Computed values

| Crystal | Space group | System | Method | Remark | Result | experimental value |
|---|---|---|---|---|---|---|
| SnSiO4 | #65 | under 5 GPa | SCAN | - | V/N 9.7 A^3/atom | - |
| CdMg3Se3Te | R3m | - | SevenNet-l3i5 (machine-learned potential) | - | bulk elastic modulus 41 GPa | - |
| Hf3Se4Te2 | P-3m1 | - | r2SCAN+rVV10 | - | V/N 27.1 A^3/atom | - |
| HfFe2Pd9 intermetallic | #164 | - | rSCAN | not the ground state | N(E) within ~0.4 eV of E_F 0.667 states/eV per atom; spin polarization near the Fermi level -33.53 %; largest on-site spin moment 3.573 μ_B | - |
| In6GaP2As5 | #160 | - | PET-OMAD-S (machine-learned potential) | - | modulus of rigidity (Hill average) 26.85 GPa; aggregate Young's modulus Y (VRH) 69.67 GPa; second-order elastic constant C11 98.10 GPa; second-order elastic constant C12 38.22 GPa; second-order elastic constant C13 33.40 GPa; second-order elastic constant C33 109.5 GPa | - |
| titanium cobalt silicide (TiCoSi) | #189 | - | DFT-PBEsol | doubtful: the average over energy may be far from the value at the Fermi level itself, and can even change the other way | N(E) within ~0.2 eV of E_F 0.719 states/eV per atom | - |
| calcium hafnium vanadium nitride (Ca2HfVN4) | #10 | - | DFT-PBEsol | - | lowest zone-center optical phonon frequency (negative if imaginary) -91.56 1/cm | - |
| LaYCo intermetallic | #71 | -0.8% uniaxial strain parallel to [100] | DFT-r2SCAN | without LO-TO splitting | highest-frequency Γ mode without LO–TO splitting 179 1/cm | - |
| ScRhAu2 | P4/mmm | +3% uniaxial strain along [110] | DFT (LDA) | - | N(E) within ~0.2 eV of E_F 0.124 states/eV per atom; E(ε) − E(0) 5.704 meV atom⁻¹; uniaxial stress (+ tensile, − compressive) 4.058 GPa | - |
| Cd3ZnSeTe3 | #160 | - | DFT-PBEsol | - | V/N 31.0 A^3/atom | - |
| LaNbO4 | I41/a | - | optB86b-vdW | - | V/N 14.1 A^3/atom | LaNbO4 (C2/c): volume = 13.95 Å³/atom (diffraction) |
| MgScTiCSn | #47 | +0.75% uniaxial strain parallel to [010] | SOGGA | - | N(E) within ~0.2 eV of E_F 0.580 states/eV per atom; E(ε) − E(0) 0.523 meV atom⁻¹; uniaxial stress (+ tensile, − compressive) 1.389 GPa | - |
| nickel dioxide | #186 | +1.5% (0001) biaxial strain | HSE06+D3 | - | lowest zone-center optical phonon frequency (negative if imaginary) 30.63 1/cm | - |
| Ga3AlAsSbP2 | #25 | - | DFT-r2SCAN | doubtful | m_e* 0.18 mₑ | - |
| hafnium ditelluride | #186 | under 1.5 GPa | rVV10 | - | calculated E_gap 0.00 eV | - |
| Ge2MgSe2Te | #71 | - | TASK | - | m_e* 0.15 mₑ | - |
| Ca2Cd3Se4Te | #8 | - | evGW@r2SCAN | - | calculated E_gap 1.58 eV | - |
| lead hafnium titanium oxide (Pb2HfTiO6) | #8 | - | PBEsol+U | - | calculated E_gap 1.52 eV | - |
| zirconium platinum palladium silicide (Zr2PtPdSi2) | #31 | - | DFT-PBEsol | - | bulk elastic modulus 188 GPa | - |
| TaW5 intermetallic | #65 | -2.4% uniaxial strain parallel to [001] | DFT-r2SCAN | - | longest Ta bond length in the first coordination shell 2.794 Å; avg. transverse strain ε_T 0.782 % | - |
| BaBiAsO6 | P312 | - | DFT-PBEsol | - | lowest zone-center optical phonon frequency (negative if imaginary) 89.30 1/cm; average high-frequency dielectric constant 4.229; n_∞ (orientational average) 2.056; Δn (n_e − n_o) -0.330 | - |
| indium arsenate | #65 | - | DFT-r2SCAN | - | V/N 11.0 A^3/atom | - |
| magnesium zinc platinum oxide (MgZnPt2O6) | #146 | - | r2SCAN+D3(BJ) | - | m_e* 1.34 mₑ | - |
| brookite titanium dioxide | #61 | [100]–[001] shear strain: +4.5% | r2SCAN0 | - | calculated E_gap 4.97 eV | unstrained TiO2 (brookite, Pbca): band gap = 3.2 eV (approximate) |